DFT results

Experiment gives MgSb2O6 (P42/mnm) an optical gap of 4.3 eV (powder, optical). When magnesium antimonate (MgSb2O6) [No. 162] is calculated with hybrid DFT (HSE06), the computed E_g^dir is 4.336 eV.